TlBiP2Se6 (P21/c): calculated and measured properties

### Volume
| source | value | notes |
|---|---|---|
| r2SCAN+rVV10 | 26.72 Å³/atom | calculated |
| experiment | 26.36 Å³/atom | 273 K, diffraction |
| experiment | 26.17 Å³/atom | 293 K, diffraction |

### Band gap
| source | value | notes |
|---|---|---|
| HSE06 hybrid DFT | 1.82 eV | calculated |
| r2SCAN+rVV10 | 1.49 eV | calculated |
| experiment | 1.23 eV | powder, 295 K, diffuse reflectance |
| experiment | 1.27 eV | powder, 295 K, diffuse reflectance |